First-principles data

crystal	space group	case	theory	average volume per atom [Å³/atom]	experimental value
Li2Ba6AgRe3N12	P21/m	-	DFT-r2SCAN	17.4	-
AuAlTe2	Pna21	-	DFT-HSE06	30.0	-
IrSrO$_3$	Cmcm	-	DFT-r2SCAN	12.3	-
Sr4HgSi	Pmc21	-	DFT-r2SCAN	35.6	-
Sn$_3$TiO$_5$	P4mm	-	DFT-r2SCAN	15.1	-
Hf$_3$Te	Pm$\bar{3}$n	-	DFT-r2SCAN	21.4	-
SnFe$_7$	Im$\bar{3}$m	-	DFT-r2SCAN	12.8	-
GaIn$_3$S$_4$	P2$_1$/m	-	r2SCAN+rVV10	23.0	-
Pt$_4$AsS$_7$	P2/m	-	DFT-r2SCAN	20.0	-
GaInSe$_3$	R3m	-	r2SCAN+rVV10	25.4	-
chalcopyrite zinc germanium nitride	-	-	DFT-r2SCAN	11.4	ZnGeN2 (Pna21): volume 11.40 Å³/atom (diffraction)
kesterite SnCdAg$_2$Se$_4$	-	-	DFT-r2SCAN	28.1	-
Al$_6$YCa	P4/mmm	-	DFT-r2SCAN	19.3	-
GaKTe$_2$	C2/c	-	vdW-DF-cx	35.1	-
Th$_4$C$_3$	Pm$\bar{3}$m	-	DFT-PBEsol	20.6	-
AgTlS	Pbca	-	DFT-r2SCAN	24.2	-
Al$_9$Cu$_6$MgTb$_2$	P6/mmm	-	DFT-PBEsol	15.9	-
LiNi12O13	C2/m	-	DFT-r2SCAN	8.9	-
Ta$_2$PaB$_3$O$_{12}$	I4$_1$/amd	-	DFT-r2SCAN	9.6	-
NbNaN$_2$	R$\bar{3}$m	spin-restricted	DFT-r2SCAN	12.0	-
VScO$_3$	Pnma	-	r2SCAN+U	10.3	-
Ga$_2$NiNa	Cmcm	-	r2SCAN+rVV10	17.8	-
Li2GaGeO3N	P21	-	DFT-HSE06	10.9	-
MnGe$_3$O$_8$	Cmmm	-	DFT-HSE06	9.2	-
LuLiO$_2$	I4$_1$/amd	-	DFT-HSE06	12.0	-
PbSn2Te3	Cmc21	-	r2SCAN+rVV10	32.8	-
NbSc$_5$N$_6$	C2/m	-	DFT-r2SCAN	11.1	-
Ba2ZnS3	Pnma	-	DFT-r2SCAN	26.9	volume 26.74 Å³/atom (diffraction)
LuLi$_3$At$_6$	C2	-	r2SCAN+rVV10	35.4	-
Bi$_3$Po$_2$Te$_2$	R$\bar{3}$m	-	r2SCAN+rVV10	35.6	-
Bi$_2$Te$_3$·4H$_2$O	Cm	-	optB86b-vdW	17.3	-
SrIn2AsP	P-3m1	-	r2SCAN+rVV10	27.1	-